DFT results

At the r²SCAN level, the Pt-Sn compound PtSn4 (space group No. 68) (+1.5% (001) biaxial strain) shows a lattice constant a of 6.561 Å, a lattice constant b of 11.64 Å, a lattice constant c of 6.391 Å, a density of 9.119 g/cm³, a mean distance to the nearest neighbour of 2.819 Å and a shortest distance from Pt to its first shell of neighbours of 2.819 Å. When PtSn4 (Ccce) is measured, a = 6.404, b = 11.309, c = 6.365 Å (single crystal, 100 K, single-crystal X-ray diffraction, on the paper's own axes).
According to GGA-PBE, Pt2PdNiSi4 (platinum palladium nickel silicide) (space group No. 6) (at p = 16 GPa) has a lattice constant a of 5.393 Å, a lattice constant b of 3.423 Å, a lattice constant c of 5.821 Å, a density of 10.32 g/cm³, a mean distance to the nearest neighbour of 2.349 Å and a shortest distance from Pt to its first shell of neighbours of 2.339 Å.
At the GGA-PBE level, BaFe2S3 (space group Cmcm) (-1.5% uniaxial strain along [100]) (remark: doubtful) shows a lattice constant a of 8.623 Å, a lattice constant b of 10.79 Å, a lattice constant c of 5.187 Å, a density of 4.749 g/cm³, a mean distance to the nearest neighbour of 2.347 Å and a shortest distance from Fe to its first shell of neighbours of 2.168 Å. Measurements on BaFe2S3 (Cmcm) find a = 8.776, b = 11.225, c = 5.283 Å (295 K, powder X-ray diffraction, on the paper's own axes).
At the GGA-PBE level, delta-tungsten mononitride (under uniaxial strain of +1.2% in the [1-100] direction) shows a lattice constant a of 2.892 Å, a lattice constant c of 2.903 Å, a density of 15.73 g/cm³, a mean distance to the nearest neighbour of 2.205 Å, a shortest distance from N to its first shell of neighbours of 2.205 Å and a longest distance from N to its first shell of neighbours of 2.215 Å. In the lab, unstrained WN (delta, hexagonal, P-6m2) shows a = 2.893, c = 2.826 Å. In the lab, unstrained WN (hexagonal, P-6m2) shows a density of 15940 kg/m³.
According to GGA-PBEsol, Ba2CoB6O12 (space group R-3) has a lattice constant a of 7.052 Å, a lattice constant c of 16.45 Å, a density of 4.151 g/cm³ and a mean distance to the nearest neighbour of 1.520 Å. In the lab, Ba2CoB6O12 (R-3) shows a = 7.072, c = 16.738 Å (diffraction structure determination).
According to r²SCAN, an isolated sheet of TiPtSe2Te2 (uniaxial strain of +4% parallel to the shortest primitive vector) has a lattice constant a of 3.895 Å, a lattice constant b of 6.223 Å, a mean distance to the nearest neighbour of 2.589 Å, a height between the outermost atoms of 3.374 Å, a shortest distance from Ti to its first shell of neighbours of 2.525 Å and a longest distance from Ti to its first shell of neighbours of 3.361 Å.
According to GGA-PBEsol, tellurium (space group No. 221) (at p = 1.5 GPa) has a lattice constant a of 3.126 Å, a density of 6.936 g/cm³, a mean distance to the nearest neighbour of 3.126 Å, a shortest distance from Te to its first shell of neighbours of 3.126 Å, a longest distance from Te to its first shell of neighbours of 3.126 Å and a change in volume of -2.372 %. In the lab, Te (hcp) at ambient pressure shows a density of 6240 kg/m³.
At the GGA-PBEsol level, Hf2Zr3O10 (hafnium zirconium oxide) (space group No. 139) (+2% (001) biaxial strain) shows a lattice constant a of 3.641 Å, a lattice constant c of 25.06 Å, a density of 7.903 g/cm³, a mean distance to the nearest neighbour of 2.207 Å, a shortest distance from Hf to its first shell of neighbours of 2.203 Å and a longest distance from Hf to its first shell of neighbours of 2.203 Å.
According to GGA-PBEsol, BeCdNI (space group No. 156) (at p = 5 GPa) has a lattice constant a of 3.685 Å, a lattice constant c of 6.339 Å, a density of 5.844 g/cm³, a mean distance to the nearest neighbour of 1.937 Å and a mean distance from the I site to its 3 nearest neighbours of 2.529 Å.
According to GGA-PBE, CsH2PO4 (space group P21/m) (+1.5% biaxial strain in the (001) plane) has a lattice constant a of 5.028 Å, a lattice constant b of 6.548 Å, a lattice constant c of 7.915 Å, a density of 3.054 g/cm³, a mean distance to the nearest neighbour of 1.486 Å and a shortest distance from O to its first shell of neighbours of 1.014 Å. When CsH2PO4 (P21/m) is measured, a = 7.912, b = 6.383, c = 4.882 Å (295 K, on the paper's own axes). When unstrained CsH2PO4 (P21/m) is measured, the density is 3.304 g/cm³ (298 K).
According to GGA-PBE, PtNiSi2 (platinum nickel silicide) (space group No. 31) (-2% (001) biaxial strain) has a lattice constant a of 3.435 Å, a lattice constant b of 5.302 Å, a lattice constant c of 5.977 Å, a density of 9.456 g/cm³, a mean distance to the nearest neighbour of 2.358 Å and a shortest distance from Pt to its first shell of neighbours of 2.350 Å.
According to GGA-PBE, AlB2-type holmium diboride has a lattice constant a of 3.263 Å, a lattice constant c of 3.856 Å, a density of 8.712 g/cm³ and a mean distance to the nearest neighbour of 2.154 Å. Experiment gives it a = 3.273 Å (AlB2 type) and a density of 8.8 g/cm³ (AlB2 type, calculated from lattice constants).
At the GGA-PBEsol level, K3Li3PAs (space group No. 160) (+1.6% (0001) biaxial strain) shows a lattice constant a of 5.950 Å, a lattice constant c of 21.48 Å, a density of 1.846 g/cm³, a mean distance to the nearest neighbour of 2.774 Å, a shortest distance from K to its first shell of neighbours of 3.208 Å and a longest distance from K to its first shell of neighbours of 3.995 Å.
At the GGA-PBE level, RbAlHf2S5O (space group Amm2) shows a lattice constant a of 4.952 Å, a lattice constant b of 9.159 Å, a lattice constant c of 10.24 Å, a density of 4.617 g/cm³ and a mean distance to the nearest neighbour of 2.313 Å.
At the GGA-PBE level, MgZn5O6 (magnesium zinc oxide) (space group No. 8) (-1.2% (001) biaxial strain) shows a lattice constant a of 16.86 Å, a lattice constant b of 3.254 Å, a lattice constant c of 5.340 Å, a density of 5.069 g/cm³, a mean distance to the nearest neighbour of 1.988 Å and a shortest distance from Zn to its first shell of neighbours of 1.991 Å.
According to r²SCAN+rVV10, Nb2WMoS8 (niobium tungsten molybdenum sulfide) (space group No. 25) (+3% (010) biaxial strain) has a lattice constant a of 3.356 Å, a lattice constant b of 11.91 Å, a lattice constant c of 5.820 Å, a density of 5.155 g/cm³, a mean distance to the nearest neighbour of 2.458 Å and a shortest distance from Mo to its first shell of neighbours of 2.452 Å.
At the GGA-PBE level, an isolated sheet of HfSnSe4 (hafnium tin selenide) (uniaxial strain of +2% parallel to the shortest primitive vector) shows a lattice constant a of 3.828 Å, a lattice constant b of 6.719 Å, a mean distance to the nearest neighbour of 2.710 Å, a height between the outermost atoms of 3.168 Å, a shortest distance from Se to its first shell of neighbours of 2.698 Å and a longest distance from Se to its first shell of neighbours of 2.800 Å.
At the GGA-PBE level, Cr2HF (space group No. 115) (remark: not the ground state) shows a lattice constant a of 2.848 Å, a lattice constant c of 5.255 Å, a density of 4.830 g/cm³, a mean distance to the nearest neighbour of 1.841 Å, a shortest distance from Cr to its first shell of neighbours of 1.728 Å and a longest distance from Cr to its first shell of neighbours of 1.728 Å.
At the GGA-PBEsol level, Al5BN6 (space group No. 156) shows a lattice constant a of 3.036 Å, a lattice constant c of 14.66 Å, a density of 3.261 g/cm³ and a mean distance to the nearest neighbour of 1.804 Å.
At the GGA-PBEsol level, berlinite (aluminum phosphate) (at p = 15 GPa) shows a lattice constant a of 4.450 Å, a lattice constant c of 10.52 Å, a density of 3.368 g/cm³, a mean distance to the nearest neighbour of 1.570 Å, a shortest distance from Al to its first shell of neighbours of 1.733 Å and a longest distance from Al to its first shell of neighbours of 1.759 Å. Measurements on AlPO4 (berlinite, P3121) at ambient pressure find a = 4.92, c = 10.91 Å and a density of 2.57 g/cm³.
According to GGA-PBEsol, Zr2TlC (space group P63/mmc) (-1.5% biaxial strain in the (11-20) plane) has a lattice constant a of 3.310 Å, a lattice constant c of 14.64 Å, a density of 9.427 g/cm³, a mean distance to the nearest neighbour of 2.471 Å, a shortest distance from C to its first shell of neighbours of 2.258 Å and a longest distance from C to its first shell of neighbours of 2.282 Å. In experiments on unstrained Zr2TlC (M2AX (211 MAX phase), P63/mmc), a = 3.36, c = 14.78 Å and the density is 9.17 g/cm³ (theoretical density from lattice parameters).
At the DFT-LDA level, In2Ga3AlSb6 (space group P3m1) shows a lattice constant a of 4.388 Å, a lattice constant c of 21.53 Å, a density of 5.534 g/cm³ and a mean distance to the nearest neighbour of 2.656 Å.
At the GGA-PBEsol level, the Mg-Zn-Pb compound Mg10ZnPb (space group No. 189) shows a lattice constant a of 5.496 Å, a lattice constant c of 10.12 Å, a density of 3.234 g/cm³, a mean distance to the nearest neighbour of 3.064 Å, a shortest distance from Zn to its first shell of neighbours of 3.022 Å and a longest distance from Zn to its first shell of neighbours of 3.173 Å.
At the rev-vdW-DF2 level, Mo4SSeTe6 (space group No. 6) shows a lattice constant a of 5.977 Å, a lattice constant b of 3.457 Å, a lattice constant c of 13.87 Å, a density of 7.305 g/cm³, a mean distance to the nearest neighbour of 2.605 Å and a β of the conventional cell of 90.03 °.
According to GGA-PBEsol, β-NaFeO2-type lithium indium diselenide (-3% (010) biaxial strain) has a lattice constant a of 7.007 Å, a lattice constant b of 8.727 Å, a lattice constant c of 6.612 Å, a density of 4.595 g/cm³, a mean distance to the nearest neighbour of 2.516 Å and a shortest distance from In to its first shell of neighbours of 2.578 Å. As measured, LiInSe2 (Pna21) has a = 7.195 Å (powder X-ray diffraction, on the paper's own axes). As measured, unstrained LiInSe2 (orthorhombic, Pna21) has a density of 4.47 g/cm³.
According to GGA-PBE, LaAgSTe (space group No. 14) (-0.8% (010) biaxial strain) has a lattice constant a of 6.661 Å, a lattice constant b of 7.933 Å, a lattice constant c of 7.729 Å, a density of 6.636 g/cm³, a mean distance to the nearest neighbour of 2.683 Å and a shortest distance from La to its first shell of neighbours of 2.944 Å.
At the GGA-PBEsol level, Si2N2O (space group Cmc21) (+2.4% biaxial strain in the (010) plane) shows a lattice constant a of 9.145 Å, a lattice constant b of 5.454 Å, a lattice constant c of 4.985 Å, a density of 2.676 g/cm³, a mean distance to the nearest neighbour of 1.685 Å and a shortest distance from Si to its first shell of neighbours of 1.647 Å. Measurements on Si2N2O (Cmc21) find a = 8.843, b = 5.473, c = 4.835 Å (on the paper's own axes). Measurements on unstrained Si2N2O (sinoite, Cmc21) find a density of 2.84 g/cm³ (calculated from X-ray cell).
According to GGA-PBE, NbMoO5 (niobium molybdenum oxide) (space group No. 38) (at p = 4 GPa) has a lattice constant a of 3.801 Å, a lattice constant b of 3.833 Å, a lattice constant c of 12.94 Å, a density of 4.737 g/cm³, a mean distance to the nearest neighbour of 1.897 Å and a shortest distance from O to its first shell of neighbours of 1.815 Å.
According to GGA-PBE, Na (space group Im-3m) has a lattice constant a of 4.183 Å, a density of 1.043 g/cm³ and a mean distance to the nearest neighbour of 3.622 Å. Measurements on it find a = 4.225 Å (bcc, at low temperature) and a density of 0.97 g/cm³ (β, bcc, 293 K).
According to PBE+D3(BJ), Sn2SSe3 (space group No. 164) (under uniaxial strain of -1% in the [1-100] direction) has a lattice constant a of 3.771 Å, a lattice constant c of 23.90 Å, a density of 5.677 g/cm³, a mean distance to the nearest neighbour of 2.674 Å, a shortest distance from Se to its first shell of neighbours of 2.704 Å and a longest distance from Se to its first shell of neighbours of 2.719 Å.
According to GGA-PBE, Ba2NbSnO6 (barium niobium tin oxide) (space group No. 123) (+1.6% (110) biaxial strain) has a lattice constant a of 4.207 Å, a lattice constant c of 8.580 Å, a density of 6.370 g/cm³, a mean distance to the nearest neighbour of 2.231 Å, a shortest distance from Ba to its first shell of neighbours of 2.942 Å and a longest distance from Ba to its first shell of neighbours of 3.018 Å.
According to GGA-PBEsol, PbFe2SnO6 (space group R3) (-1.6% uniaxial strain along [0001]) has a lattice constant a of 5.406 Å, a lattice constant c of 13.88 Å, a density of 7.569 g/cm³, a mean distance to the nearest neighbour of 2.005 Å, a shortest distance from Pb to its first shell of neighbours of 2.412 Å and a longest distance from Pb to its first shell of neighbours of 2.584 Å.